Computed values

Within r2SCAN meta-GGA, SrTi3Au5 in P21/m is found to have a formation energy of -0.5 eV per atom.

Experimentally, CaSi2 (6-layer polytype, R-3m) has a formation enthalpy of -113.4 kJ/mol (powder, 298 K, Knudsen effusion mass spectrometry and microbalance). Within r2SCAN+rVV10, 3R-CaSi2 is found to have a formation energy of -0.4 eV per atom.

SrCa2BiN3 in C2/m was studied in HSE06 hybrid DFT, where its formation energy equals -0.6 eV per atom.

Within r2SCAN meta-GGA, FeBSe3 in C2/m is found to have a formation energy of -0.2 eV per atom.

K2Mg3O4 in Ibam was studied in r2SCAN+U, where its formation energy equals -2.3 eV per atom.

Within r2SCAN meta-GGA, ordered In2.5Al0.5O2 in P-3m1 is found to have a formation energy of -1.5 eV per atom.

Within r2SCAN meta-GGA, Sc2MoN in R-3m is found to have a formation energy of -0.8 eV per atom.

CuFe(BO3)2 in R-3 was studied in r2SCAN+U, where its formation energy equals -1.9 eV per atom.

Within r2SCAN meta-GGA, Sc2MoO5 in C2/m is found to have a formation energy of -3.1 eV per atom.

TiP3N6 in P21 was studied in r2SCAN+rVV10, where its formation energy equals -0.8 eV per atom.

MgInN in P2221 was studied in r2SCAN meta-GGA, where its formation energy equals -0.2 eV per atom.

Ag4WO5 in C2/m was studied in HSE06 hybrid DFT, where its formation energy equals -0.8 eV per atom.

LaCo4Ru in Cmmm was studied in r2SCAN meta-GGA, where its formation energy equals 0.0 eV per atom.

Pd3B in P6322 was studied in r2SCAN meta-GGA, where its formation energy equals -0.3 eV per atom.

Within r2SCAN meta-GGA, Mn2GaSi in C2/m is found to have a formation energy of -0.1 eV per atom.

MgScTi3V3N8 in R-3m was studied in r2SCAN meta-GGA, where its formation energy equals -1.6 eV per atom.